Computed values

GdFe2Ge2 [I4/mmm] was studied in PET-OMat-S (machine-learned potential), where its incompressibility equals 105 GPa.

SrWO4 [I41/amd] was studied in PET-MAD-S 1.6 (machine-learned potential), where its incompressibility equals 68 GPa. When SrWO4 (scheelite, I41/a) is measured, the bulk modulus is 63 GPa (powder, ADXRD in diamond-anvil cell).

Li3Bi [P63/mmc] was studied in PBEsol, where its incompressibility equals 25 GPa.

ordered GaAs0.75Sb0.25 [Pmm2] was studied in r2SCAN, where its incompressibility equals 67 GPa.

Hf3Co3GeSi2 [P-6] was studied in MACE-MPA-0 (machine-learned potential), where its incompressibility equals 188 GPa.

Within SevenNet-l3i5 (machine-learned potential), Pb2ScTaS6 [C2/m] is found to have an incompressibility of 66 GPa.

SnSi5Ge6 [Pmm2] was studied in GFN1-xTB (tight binding), where its incompressibility equals 75 GPa.

Within PBE, Ca4AsNbS8 [C2/m] is found to have an incompressibility of 52 GPa.

Within MACE-MPA-0 (machine-learned potential), ordered In0.5Ga0.5N [R-3m] is found to have an incompressibility of 185 GPa.

ordered Mg0.8Zn0.2S [C2/m] was studied in PBE, where its incompressibility equals 77 GPa.

Within LAK, Al4As3Sb [Pmm2] is found to have an incompressibility of 66 GPa.

Within PBEsol, marcasite-type FeSe2 [Pnnm] is found to have an incompressibility of 139 GPa. When it is measured, the bulk modulus is 121.6 GPa (marcasite type (ferroselite), single crystal, 298 K, second-order Birch-Murnaghan fit to 46 GPa, X-ray diffraction under pressure).

Within r2SCAN+rVV10, Li2ZrWO6 [P4/m] is found to have an incompressibility of 151 GPa.

Within SevenNet-0 (machine-learned potential), Zr3Nb2N5 [R-3m] is found to have an incompressibility of 287 GPa.

TiRuNbN3 [P3m1] was studied in PET-OMat-S (machine-learned potential), where its incompressibility equals 248 GPa.

Within SevenNet-0 (machine-learned potential), Co3Cu4Ga [P3m1] is found to have an incompressibility of 140 GPa.

ordered GaTe0.25Se0.5S0.25 [P3m1] was studied in SevenNet-l3i5+D3(BJ) (machine-learned potential), where its incompressibility equals 29 GPa.

YSc2GaN4 [P4/mmm] was studied in LDA, where its incompressibility equals 201 GPa.

CsCl-type MgLu was studied in r2SCAN, where its incompressibility equals 48 GPa.

Sn2SbBr [P-6m2] (keeping the Sn2SbCl lattice) was studied in PET-OMAD-S (machine-learned potential), where its incompressibility equals 47 GPa.

Within PET-OMat-S (machine-learned potential), TaNiSi [F-43m] is found to have an incompressibility of 197 GPa.

Cu3Au-type PtNi3 was studied in SevenNet-l3i5 (machine-learned potential), where its incompressibility equals 212 GPa.

Within SevenNet-0 (machine-learned potential), Mn6PbGe [P-6m2] is found to have an incompressibility of 141 GPa.

Within PET-OMat-S (machine-learned potential), MoGa7 [Fm-3m] is found to have an incompressibility of 88 GPa.

Within PET-OMat-S (machine-learned potential), ordered Al0.5Ga0.5P0.625As0.375 [Cm] is found to have an incompressibility of 72 GPa.

Within PET-OMat-S (machine-learned potential), MgMnTe2 [P-3m1] (remark: not the ground state) is found to have an incompressibility of 47 GPa.

B2 NiSi [Pm-3m] was studied in PBE, where its incompressibility equals 173 GPa. As measured, NiSi (Pnma) has a bulk modulus of 165 GPa (powder, 300 K, synchrotron X-ray diffraction in a diamond anvil cell).

Sr6CN2Te [P4/mmm] was studied in PET-OMAD-S (machine-learned potential), where its incompressibility equals 45 GPa.

InB5N6 [P3m1] was studied in MACE-MPA-0 (machine-learned potential), where its incompressibility equals 243 GPa.

Ba2AlNbO6 [Fm-3m] was studied in SevenNet-0+D3(BJ) (machine-learned potential), where its incompressibility equals 157 GPa.

Within PET-MAD-S 1.6 (machine-learned potential), Zr2NbCN2 [Immm] is found to have an incompressibility of 221 GPa.

ordered Hf0.5Zr0.5Si0.5Ge0.5O4 [I-4m2] was studied in SevenNet-0 (machine-learned potential), where its incompressibility equals 200 GPa.